formula  symmetry  case  observed  method  remark  result
NbMoCN  P3m1  -  -  r²SCAN  -  volume 10.5 Å³/atom
TiZrS4  P3m1  -0.75% strain applied along the [11-20] axis  -  GLLB-SC  doubtful  mean electron effective mass 0.98 m_e
BaCaOSe  P4/mmm  P = 4.5 GPa  -  GGA-PBE  -  mean electron effective mass 0.37 m_e
Hf3ZrS8  C2/m  -  -  CHGNet 0.3.0+D3(BJ) (machine-learned potential)  -  volume 22.1 Å³/atom
rock salt ScN  -  -3% (001) biaxial strain  -  GGA-PBE  -  lowest optical phonon at the zone centre (negative if imaginary) 204.7 cm⁻¹
Na3Cl2I  P-3m1  +2.4% (0001) biaxial strain  -  GGA-PBE  -  energy relative to the unstrained cell 2.834 meV/atom; mean in-plane stress, positive in tension 0.826 GPa
CaAl2Si2-type BaCd2As2  P-3m1  -  a = 4.513, c = 7.674 Å  GGA-PBEsol  -  lattice constant a 4.503 Å; lattice constant c 7.608 Å; density 6.363 g/cm³; mean distance to the nearest neighbour 2.838 Å
YSn3  Fm-3m  at 2 GPa  -  GGA-PBEsol  without LO-TO splitting  highest zone-center phonon frequency 116 cm-1
WP2  C2/m  -1.6% strain applied along the [010] axis  unstrained WP2 (C2/m): volume = 14.60 Å³/atom (diffraction)  PET-OMat-S (machine-learned potential)  -  volume 14.8 Å³/atom
CuPt-ordered GaAlAs2  -  -  -  GFN1-xTB (tight binding)  without LO-TO splitting  highest zone-center phonon frequency 322 cm-1
Ba2SrTi3O9  P3m1  -  -  MACE-MPA-0+D3(BJ) (machine-learned potential)  without LO-TO splitting  highest zone-center phonon frequency 792 cm-1
Ge2SeTe  P4/mmm  at 2 GPa  -  r²SCAN  -  lowest optical phonon at the zone centre (negative if imaginary) -118.6 cm⁻¹
Ca2LaCP  P4mm  P = 2 GPa  -  r²SCAN  -  volume 24.6 Å³/atom
MnSi2  I4/mcm  -  -  GGA-PBE  -  density of states within about 0.2 eV of the Fermi level 0.637 states/eV per atom
HfNb4N5  Immm  P = 4 GPa  -  GGA-PBEsol  -  density of states within about 0.2 eV of the Fermi level 0.353 states/eV per atom
Au  -  -1.6% strain applied along the [001] axis  -  PET-OMat-S (machine-learned potential)  -  energy relative to the unstrained cell -0.067 meV/atom; uniaxial stress, positive in tension 0.052 GPa